crystal & symmetry & system & functional & remark & computed energy band gap [eV] & observed \\
\hline
SrHgPBr & Pmm2 & - & r²SCAN & - & 0.97 & - \\
trigonal Al2 Lu1 O6 Y1 & P3̄m1 & lattice fixed to that of TiYAl₂O₆ & GGA-PBE & - & 4.00 & - \\
AlGa3O6 & Cm & +2% biaxial strain in the (010) plane & PBE0@PBE & - & 4.92 & Al0.5Ga1.5O3 (alloy, monoclinic beta, C2/m): band gap = 5.15 eV (film, XPS energy loss onset) \\
zinc-blende BP & F-43m & - & HSE06@PBE & - & 1.95 & band gap = 2.1 eV (zincblende, 300 K) \\
tetragonal O6 Pb1 Sr1 Ti2 & P4mm & lattice fixed to that of BaSrTi₂O₆ & GGA-PBEsol & - & 1.75 & Pb0.5Sr0.5TiO3 (alloy): optical gap = 3.55 eV (film) \\
trigonal ordered GaP₀.₅As₀.₅ & P3m1 & 1.5 GPa & GW (G0W0 from PBEsol) & - & 1.60 & GaP0.5As0.5 (alloy, F-43m) at ambient pressure: band gap = 2.0 eV (300 K) \\
hexagonal Cd1 S1 & P6₃mc & 0.5 GPa & r²SCAN & - & 1.53 & Cd1 S1 (zincblende, F-43m) at ambient pressure: band gap = 2.53 eV (0 K, direct) \\
cubic perovskite SrNbO₃ & Pm3̄m & biaxially strained by -1% in the (001) plane & WC & - & 0.00 & - \\
rhombohedral Cu3 Nb1 S1 Se3 & R3m & - & r²SCAN & - & 1.57 & - \\
tetragonal Mg1 O2 Sn1 & I4mm & - & LDA (VWN) & - & 1.79 & - \\
cuprite (Cu₂O) & - & - & GW (G0W0 from PBE) & - & 1.25 & band gap = 2.2 eV (direct) \\
β-Si₃N₄ & - & 5 GPa & RPBE & - & 4.39 & Si3N4 (amorphous) at ambient pressure: band gap = 5.0 eV (approximate value) \\
Ti2SSeTe2 & P3m1 & - & GGA-PBE & - & 0.00 & - \\
Li6SnWS8 & P-42m & on the lattice of Li6GeWS8 & HSE & doubtful: the step to a band edge, which was taken from another method's bands, may not hold here & 0.69 & - \\
Bi2 S3 & - & 2D sheet & GGA-PBEsol & - & 1.03 & - \\
trigonal Al1 Ga2 In3 P6 & P31m & biaxially strained by -2% in the (0001) plane & GGA-PBEsol & - & 1.02 & - \\
trigonal C1 Ge1 & P3m1 & - & HSEsol & - & 2.85 & - \\
L12 Ni₃Fe & Pm3̄m & ε_biax = -4.5% in the (001) plane, all other strains zero & LDA & - & 0.00 & - \\
Hf3CoRu2B3 & Amm2 & - & GGA-PBEsol & - & 0.00 & - \\
Cu3GaN & Pm-3m & at 10 GPa & WC & - & 0.00 & - \\
tetragonal Nb1 O4 Sc1 & P4̄m2 & 6 GPa & GW (G0W0 from PBE) & - & 2.90 & Nb1 O4 Sc1 (monoclinic wolframite-type, P2/c) at ambient pressure: band gap = 4.8 eV (powder, UV-vis diffuse reflectance) \\
high quartz (SiO₂) & - & +1% axial strain along [0001] at fixed cross-section & rSCAN & - & 6.13 & unstrained SiO2 (phase not stated): band gap = 8.6 eV (bulk) \\
hexagonal La2O3 & P-3m1 & - & GW (G0W0 from PBE) & - & 5.40 & band gap = 6.0 eV \\
CuCd4As3 & P-6m2 & - & PBE+D3 & - & 0.00 & - \\